First-principles data

Task: estimate the r2SCAN meta-GGA result for a neutral Au-on-Ga antisite in ScAuGa (P63/mmc) (36-atom cell, from the pure elements) (remark: doubtful).
Answer: defect formation enthalpy ΔHf 0.2 eV

Q: What does vdW-DF-C09 give for HfZrMoO6 (No. 8)?
A: The highest spin moment of any atom is 1.570 Bohr magnetons.

Task: estimate the GGA-PBEsol result for the (10-10) face of Zr6ZnSb2 (No. 189) (19.8 Å film).
Answer: work function 3.8 eV

Q: What does HSE06+D3(BJ) give for an atomically thin sheet of HfZrV2Se8 (No. 12) (1 layer)?
A: The highest spin moment of any atom is 1.631 Bohr magnetons.

Q: What does DFT-LDA give for a neutral Ga-on-Mo antisite (site 3 of 3) in TiMo3Ga2C2 (P3m1) (32-atom cell, from the pure elements) (remark: doubtful: it includes the strain energy of another functional's geometry)?
A: The defect formation enthalpy ΔHf is 2.5 eV.

Task: estimate the GGA-PBEsol result for N substituting for B (next to 6 B) in B13C2 (R-3m) (1.92% N) (remark: doubtful: the cell isn't fully relaxed).
Answer: average DOS within approximately ±0.4 eV of the Fermi level 0.148 states/eV per atom

Task: estimate the vdW-DF3-opt1 result for an As substitutional on Ru in B2 RuAl (12.5% As) (remark: doubtful).
Answer: average DOS within approximately ±0.4 eV of the Fermi level 0.558 states/eV per atom

Task: estimate the HSE06 hybrid DFT result for MnWO4 (No. 63) (remark: not the ground state).
Answer: calculated maximum bandgap in the neighbourhood of the Fermi energy 3.731 eV, calculated HOMO-LUMO gap 3.731 eV and highest spin moment of any atom 4.379 Bohr magnetons
As measured, MnWO4 (P2/c) has an ordered moment of 4.42 μB (for Mn).

Task: estimate the HSE06 hybrid DFT result for the (100) surface of SrTiNiAs2 (I-4m2) (3.9 Å film).
Answer: calculated lowest direct bandgap 1.334 eV

Task: estimate the DFT-LDA result for an Al substitutional on B in MnB2TiO6 (No. 148) (7.14% Al).
Answer: calculated maximum bandgap in the neighbourhood of the Fermi energy 1.135 eV and calculated HOMO-LUMO gap 1.135 eV

Q: What does HSE06 hybrid DFT give for a Se substitutional on Cl in KClF2 (No. 166) (1 in 8) (remark: doubtful: the run may have ended in a false, metastable or unconverged electronic or spin state)?
A: The calculated maximum bandgap in the neighbourhood of the Fermi energy is 1.898 eV and the calculated HOMO-LUMO gap is 0.890 eV.

Task: estimate the r2SCAN+SOC result for the (010) face of SrInClBr2 (No. 11) (7.1 Å film).
Answer: calculated lowest direct bandgap 3.747 eV

Q: What does HSE06 hybrid DFT give for Nb2S (No. 12) (remark: doubtful: it includes the strain energy of another functional's geometry)?
A: The formation energy per atom is -0.8 eV per atom.

Q: What does MS1 give for Ta4SbS7 (No. 12) (close pair)?
A: The average DOS within approximately ±0.4 eV of the Fermi level is 0.539 states/eV per atom.

Task: estimate the DFT-LDA result for Ag5Cu4 (No. 139) (remark: doubtful: it includes the strain energy of another functional's geometry).
Answer: formation energy per atom 0.1 eV per atom

Task: estimate the r2SCAN+rVV10+SOC result for neutral antisite Sn on the Cd sublattice in Pb2CdSnS4 (No. 25) (32-atom cell, from the pure elements).
Answer: defect formation enthalpy ΔHf 0.6 eV

Q: What does DFT-LDA give for Ta3NbS8 (Immm) (remark: doubtful: it includes the strain energy of another functional's geometry)?
A: The formation energy per atom is -1.0 eV per atom.

Task: estimate the GGA-PBEsol result for Tl2LiMnH6 (No. 164).
Answer: bulk modulus 21 GPa

Task: estimate the r2SCAN meta-GGA result for a neutral As interstitial in Ca2Cu2AsSb (No. 187) (24-atom cell).
Answer: largest atomic shift in the host crystal 1.230 Å

Q: What does optB86b-vdW give for an In substitutional on Hg (site 2 of 2) in CdHg3Zn4Te8 (No. 25) (1 in 6) (remark: doubtful: it includes the strain energy of another functional's geometry)?
A: The energy of substitution is 0.1 eV.

Task: estimate the HSEsol result for K2NbSnO6 (Fm-3m).
Answer: average DOS within approximately ±0.4 eV of the Fermi level 0.399 states/eV per atom

Task: estimate the SevenNet-0 (machine-learned potential) result for the (11-20) face of Mg2CdZn2Se5 (No. 160) (8.2 Å film).
Answer: surface energy γ 0.4 J/m2

Q: What does r2SCAN+D3(BJ) give for a Sb substitutional on Sn (site 3 of 3) in TiSn3S4Se4 (No. 6) (1 in 6)?
A: The energy of substitution is 0.9 eV.

Q: What does DFT-LDA give for Ti4Nb3WCu4 (No. 107)?
A: The average DOS within approximately ±0.4 eV of the Fermi level is 0.834 states/eV per atom.

Q: What does PET-OMat-S (machine-learned potential) give for CaAg2Sn (No. 59) (remark: doubtful: it relaxed to a cell whose proportions differ from the given one's by over 8%; without LO-TO splitting)?
A: The top zone-centre optical mode is 171 cm⁻¹.

Q: What does HSE06 hybrid DFT give for the (110) surface of KTlCl2 (Fm-3m) (5.3 Å film)?
A: The ionization potential (IP) is 6.4 eV.

Q: What does r2SCAN meta-GGA give for HfTaSeS3 (Pm)?
A: The average DOS within approximately ±0.4 eV of the Fermi level is 0.358 states/eV per atom.

Task: estimate the HSE06 hybrid DFT result for A-type La2O3.
Answer: unit cell dimension a 3.916 Å, c 6.135 Å, mass per unit volume 6.639 g/cm3, nearest-neighbor distance averaged over all atoms 2.429 Å and minimum nearest-neighbour distance 2.355 Å
In experiments on it, a = 3.937, c = 6.132 Å (P-3m1 lanthanum oxide, powder XRD) and the density is 6.51 g/cm³ (approximate).

Task: estimate the HSE06 hybrid DFT result for URhIn (No. 189).
Answer: calculated band gap Eg 0.0 eV

Task: estimate the HSE06 hybrid DFT result for the (11-20) face of GaBNP (No. 156) (9.5 Å film).
Answer: nearest-neighbor distance averaged over all atoms 1.719 Å, slab thickness between the outermost nuclei 8.436 Å and minimum nearest-neighbour distance 1.396 Å

Q: What does r2SCAN meta-GGA give for a Mo substitutional on Au in L10 AuCu (No. 123) (1 in 16)?
A: The average DOS within approximately ±0.4 eV of the Fermi level is 0.363 states/eV per atom.

Task: estimate the HSE06 hybrid DFT result for the (110) face of NbNi2Al (No. 123) (5.9 Å film) (remark: doubtful: it includes the strain energy of another functional's geometry).
Answer: surface energy γ 2.1 J/m2